According to HSE06 at r²SCAN's lattice, the complex formed by a Hf dopant on an Y site and a H interstitial in cubic yttria [Ia3̄] (charge 0, C1 symmetry, local vibrational mode: the 3rd highest of 3) has a harmonic frequency ω of 942 cm^-1.
At the r²SCAN ΔSCF on r²SCAN+rVV10 geometries level, an F atom (in F2S, which has no bond to the surface; bonded to S; one of 2 alike) of reacted SF4 (split into F2S (with no bond to the surface) and 2 × F (on Si)) on (2×1)-reconstructed Si(100) surface with one Si–OH and one Si–H per dimer, all Si–OH on the same side of the row (surface coverage 0.85 nm⁻²) (remark: not checked against measurements; the surface is metastable, as it has a lower form; other products may be lower; less sure, as electrons probably drifted into a level that the hole pulls down; a charge-transfer final state, so the main line may lie higher) shows a core-level F 1s binding-energy shift relative to F bonded to S in gaseous SF₄, a mean over 4 such atoms of -2.47 eV and a screening-induced part of the F 1s core-level shift relative to the average of 4 F atoms bonded to S in free SF₄ molecules of -2.29 eV.
At the LAK on r²SCAN geometries level, an O atom (bonded to 2 In and 2 Zn; 2.81 Å from the defect) at interstitial H (charge -1; as H on metal; nearest metals In at 1.8 Å, In at 1.8 Å, In at 3.2 Å, In at 3.5 Å and In at 3.6 Å) in amorphous indium zinc oxide with an atomic In:Zn ratio of 2:1 (remark: such values missed their lab check; a learned potential made the glass; usually not the lowest form at this charge; includes a lasting rearrangement of the glass) shows an electric quadrupole coupling constant C_Q of the O-17 nucleus of 3.66 MHz.
According to LAK on r²SCAN geometries, a Ga atom (bonded to 5 O at 1.88 to 2.02 Å) (the lower in coupling of 2 such) in amorphous indium gallium oxide with an atomic In:Ga ratio of 1:5 (quenched sample no. 8, free of defects) (remark: such values missed their lab check; a learned potential made the glass; the sign means little, as η is near 1) has a ⁷¹Ga QCC (C_Q) of -7.0 MHz.
According to rev-vdW-DF2 on r²SCAN+rVV10 geometries, the reaction P-O + CH3OH → P-OCH3 + H-O of one molecule with one P-O bond in BPSG with an atomic ratio B:P:Si = 3:2:14 (modeled as Si₂₈B₆P₄O₇₅) (one representative 1.59 Å P–O bond in a 129° P–O–Si linkage, with 4 O ligands on the attacked P and 1 P and 1 Si on the leaving O) (remark: the same calculation in r2SCAN+rVV10 missed its lab check on reaction energies; the glass is a bond-switching model) has a Δ_rE relative to the infinitely separated molecule and glass, negative if exoergic of 0.08 eV.
According to LAK on r²SCAN geometries, an O atom (neighbours Ga at 1.84 Å (which has 4 O), Ga at 1.95 Å (5 O), Ga at 2.06 Å (5 O); 3.13 Å from the defect) at an O vacancy (charge 0; the missing O was bonded to 1 In, 1 Ga and 1 Zn; nearest metals Ga at 1.5 Å, In at 1.6 Å, Zn at 2.2 Å, Ga at 3.3 Å and Ga at 3.6 Å) in amorphous In-Ga-Zn oxide (In:Ga:Zn = 1:4:1) (remark: such values missed their lab check; a learned potential made the glass) has an electric quadrupole coupling constant C_Q of the O-17 nucleus of 4.27 MHz and an EFG tensor asymmetry of 0.26.
According to HSE, a B dopant on a Si site in zircon-type hafnium orthosilicate (M_tot = 1 μ_B at q = 0, M_tot = 0 μ_B at q = -1) has a generalized coordinate change ΔQ, charge states 0/-1 of 3.18 amu^½ Å and a largest atomic displacement between the 0 and -1 charge states of 0.20 Å.
At the GGA-PBEsol level, pentamolybdenum trisilicide [I4/mcm] (W₅Si₃-type) shows an a-axis length of 9.608 Å and a unit-cell edge length c of 4.872 Å. As measured, Mo5Si3 (I4/mcm) has a = 9.648, c = 4.903 Å (tetragonal D8m (W5Si3 type), 300 K, powder XRD refinement).
According to r²SCAN+rVV10, the band of the symmetric P-H stretch of PH2 bonded to Si (one mode per cell) at the reacting site after the step PH3(g) → PH2* + H* (at the two atoms of one dimer (bare Si and bare Si)) on clean Si₀.₇₅Ge₀.₂₅(001) with the 2×1 reconstruction (slab model with a cell area of 2.4 nm²) (remark: not checked against measurements; the product may have lower forms) has a per-cell infrared absorption intensity for light polarized normal to the surface of 0.5 km/mol.
According to HSE, an Ir dopant on a Ga site in Ga₇AlAs₈ [F4̄3m] (ordered-alloy cell, site 4a, As coordination number 4, mean interatomic distance to these As atoms 2.46 Å) (remark: spin-orbit coupling matters here, and is left out; less sure for a partly filled d or f shell) has a charge-state transition level (+/0) referenced to the VBM of 0.65 eV, a charge-state transition level (+/0) under the CBM of 0.83 eV, a charge-state transition level (0/−) referenced to the VBM of 0.95 eV and a charge-state transition level (0/−) under the CBM of 0.53 eV.
According to RPBE on r²SCAN geometries, an Y dopant on a Ru site in ruthenium aluminide [Pm3̄m] (remark: not checked against measurements) has a defect formation energy of dissolved Y, chemical potentials fixed by bulk Y and bulk Ru of 1.49 eV.
According to r²SCAN on r²SCAN+rVV10 geometries, a surface Ti atom (bonded to 5 O, and to F of the adsorbate; 0.8 Å below the adsorbate-free surface's top heavy atom; one of 2 alike) beside intact adsorbed hexafluorobutadiene on clean anatase TiO₂(101) surface (surface coverage 0.86 nm⁻²) (remark: at best metastable, as a reacted form is lower) has an atoms-in-molecules (AIM) charge on Ti in the ground state of 2.28 e.